| Compound | Symmetry | System | observed | Theory | Remark | Result |
|---|---|---|---|---|---|---|
| cubic Ca6HfSe2S6 | Fm-3m | - | - | PBEsol | - | largest normal-mode wavenumber at the simulation cell's Brillouin-zone center 299.8 cm^-1; mixing enthalpy with respect to Fm-3m Ca6HfS8 and Fm-3m Ca6HfSe8 13.39 meV per atom; Poisson's ratio from the Hill-averaged bulk and shear moduli 0.228; longitudinal acoustic velocity (polycrystalline average) 5.281 km s⁻¹; polycrystalline shear wave velocity 3.135 km s⁻¹; θ_D^el 357.3 K |
| LaYSeS | R3m | - | - | PBEsol | - | bulk resistivity at room temperature 25.6 μΩ·cm |
| tetragonal HfSeH2 | I4mm | - | - | PBEsol | - | G_VRH 67.47 GPa; VRH Young's modulus 164.3 GPa; elastic stiffness constant C11 255.9 GPa; elastic stiffness constant C12 20.76 GPa; elastic stiffness constant C13 45.50 GPa |
| Hg4OTe3 | P3m1 | - | - | MACE-MPA-0 (machine-learned potential) | - | ΔH_f -0.13 eV atom⁻¹ |
| tetragonal Cd3Mn2SeTe4 | I-4m2 | - | - | r2SCAN | not the ground state | volumetric mass density 5.293 g/cm³; average nearest-neighbour interatomic distance 2.744 Å; unit cell dimension a 4.545 Å; lattice constant c 31.48 Å; ⟨d⟩ from the Mn site to its 4 NNs 2.676 Å |
| tetragonal Sc2InN3 | I4/mmm | 10 GPa | - | HSE06 | - | theoretical smallest valence-to-conduction band gap at the same k-point 1.599 eV |
| Ti3W3Si4 | Amm2 | - | - | SCAN | doubtful: it includes the strain energy of another functional's geometry | ΔH_f -0.48 eV atom⁻¹ |
| hexagonal NaBeBi | P63/mmc | - | - | DD-r2SCANH | - | theoretical smallest valence-to-conduction band gap at the same k-point 1.565 eV |
| tetragonal Pd5In7 | I4mm | - | - | r2SCAN | - | ΔH_f -0.51 eV atom⁻¹ |
| orthorhombic TiSiO4 | Cmmm | - | - | revTPSS | - | ΔH_f -2.81 eV atom⁻¹ |
| rhombohedral Pb3Sn2Se4Te | R3m | applied [0001]–[1-100] shear of +6.75% | - | r2SCAN | doubtful: the cells may differ in a second way, such as a distortion that only some of them made, so their differences needn't come from the stated change | strain energy per atom 13.28 meV per atom; shear stress 2.440 GPa |
| monoclinic SrZrBi2O8 | C2/m | - | - | r2SCAN | - | ΔH_f -1.94 eV atom⁻¹ |
| ZrTiN2 | P-6 | - | - | PBEsol | - | average volume per atom 11.5 A^3/atom |
| tetragonal MgY2ZrN4 | I-42m | - | - | r2SCAN | - | volumetric mass density 4.446 g/cm³; average nearest-neighbour interatomic distance 2.144 Å; unit cell dimension a 5.098 Å; lattice constant c 10.04 Å; ⟨d⟩ from the Y site to its 4 NNs 2.255 Å |
| cubic SrF2 | Fm-3m | started as fluorite | volume 15.54 Å³/atom (diffraction) | PET-OMAD-S (machine-learned potential) | - | average volume per atom 15.9 A^3/atom |
| orthorhombic Ta3V2W | Cmmm | - | - | PBEsol | - | bulk modulus 219 GPa |
| tetragonal SiGe13 | I-4m2 | - | - | HSE06 | doubtful: it includes the strain energy of another functional's geometry | ΔH_f 0.01 eV atom⁻¹ |
| orthorhombic ZnAlNO | Pmc21 | - | - | MACE-MPA-0 (machine-learned potential) | - | ΔH_f -1.58 eV atom⁻¹ |
| tetragonal Ga2NP | P-4m2 | - | - | PBEsol | - | average volume per atom 15.3 A^3/atom |
| monoclinic SnPtS2Se2 | C2/m | -1.6% strain applied along the [001] axis | - | HSE06+D3(BJ) | - | theoretical band gap E_g 0.98 eV |
| tetragonal Nb6Mo4CoRu | I4/mmm | - | - | r2SCAN | - | average volume per atom 16.3 A^3/atom |
| tetragonal LaNiAs | I41md | - | - | r2SCAN+rVV10 | - | ΔH_f -1.18 eV atom⁻¹ |
| orthorhombic Ti2Hf2CN3 | Imm2 | constrained to the Ti2Nb2CN3 lattice | - | PBEsol | - | electron-phonon coupling constant λ 0.487; electron mean free path (EMFP) at 300 K 6.532 nm |
| trigonal GaAl2N2P | P3m1 | -2.25% strain applied along the [11-20] axis | - | PBEsol | - | average volume per atom 13.5 A^3/atom |
| orthorhombic TiHfNbC3 | Imm2 | - | - | r2SCAN | - | DOS near E_F (about ±0.2 eV) 0.260 states/eV per atom; intraband plasma frequency ω_p (isotropic average) 5.313 eV; ρ_0λ averaged over transport directions 11.95 10⁻¹⁶ Ω m² |
| rhombohedral CsRb2CeCl6 | R3 | - | - | MACE-MPA-0 (machine-learned potential) | - | bulk modulus 13 GPa |
| orthorhombic MnCrB2 | Amm2 | constrained to the WCrB2 lattice | - | r2SCAN | - | average nearest-neighbour interatomic distance 2.027 Å; ⟨d⟩ from the Mn site to its 7 NNs 2.280 Å |
| trigonal Sn2GeSi | P3m1 | - | - | GFN1-xTB (tight binding) | - | G_VRH 18.99 GPa; VRH Young's modulus 51.19 GPa; elastic stiffness constant C11 76.86 GPa; elastic stiffness constant C12 44.02 GPa; elastic stiffness constant C13 39.98 GPa; elastic stiffness constant C33 105.7 GPa |
| trigonal CdZn3S3Te | P3m1 | - | - | Stillinger-Weber (force field) | - | lowest ω_opt(Γ) (< 0 if imaginary) 57.01 cm^-1 |
| ZrZnInAl | Pmmm | - | - | LDA | - | lowest ω_opt(Γ) (< 0 if imaginary) 122.7 cm^-1 |
| Li6Cl2IBr3 | P1 | - | - | PBEsol+D3 | doubtful: it includes the strain energy of another functional's geometry | mixing enthalpy with respect to Imm2 Li3ClI2 and Imm2 Li3ClBr2 2.207 meV per atom |
| SrPdP | P63/mmc | - | - | optB88-vdW | - | average volume per atom 22.2 A^3/atom |